Calculated properties

Q: What does MS0 give for trigonal GaB2NAs2 in P3m1?
A: The theoretical smallest direct gap is 0.413 eV.

Q: What does GW (G₀W₀@HSE06) give for 4H-ZnS in P6_3mc (at 2.5 GPa)?
A: The theoretical smallest direct gap is 4.055 eV.
As measured, ZnS (4H, P63mc) at ambient pressure has a band gap of 3.85 eV.

Task: estimate the HSE12s result for cubic ordered Sc0.75In0.25N in Pm-3m.
Answer: theoretical smallest direct gap 1.961 eV

Task: estimate the DD-r2SCANH result for tetragonal AgGaTe2 in I-42d (-3% biaxial strain in the (110) plane).
Answer: theoretical smallest direct gap 1.430 eV
As measured, unstrained AgGaTe2 (I-42d) has a band gap of 1.32 eV.

Q: What does HSE06 give for smithsonite (ZnCO3) in R-3c?
A: The theoretical smallest direct gap is 6.816 eV.

Q: What does MGGAC give for Ba2LaBiO6 in C2/m (-3% uniaxial strain along [010])?
A: The theoretical smallest direct gap is 3.420 eV.
When unstrained Ba2LaBiO6 (monoclinic double perovskite, C2/m) is measured, the optical gap is 1.77 eV (powder, diffuse reflectance).

Task: estimate the HSE06 result for CaNb2O6 in C2/m (-0.5% biaxial strain in the (001) plane).
Answer: theoretical smallest direct gap 5.387 eV, energy relative to the unstrained cell 0.490 meV/atom and mean in-plane stress, positive in tension -1.141 GPa

Task: estimate the DD-r2SCANH result for tetragonal ordered Mg0.4Zn0.6O in I4/mmm (+3% biaxial strain in the (001) plane).
Answer: theoretical smallest direct gap 5.164 eV
Experiment gives Mg0.4Zn0.6O (alloy, wurtzite, P63mc) an optical gap of 4.35 eV (film, 298 K, direct-gap plot, excitonic edge, barrier layer, optical transmittance).

Task: estimate the HSE06 result for MgHg2Zn3S6 in P3m1 (at 1 GPa).
Answer: theoretical smallest direct gap 1.878 eV

Task: estimate the sX-LDA result for SrNbNO2 in Ima2.
Answer: theoretical smallest direct gap 1.088 eV
In experiments on SrNbNO2 (perovskite, I4/mcm), the band gap is 1.8 eV (powder, UV-vis diffuse reflectance spectroscopy).

Q: What does HSE06 give for tetragonal ordered Cd0.25Hg0.5Zn0.25S in I-42m?
A: The theoretical smallest direct gap is 1.363 eV.

Q: What does B3LYP give for RbKO in P42/mmc?
A: The theoretical smallest direct gap is 3.214 eV.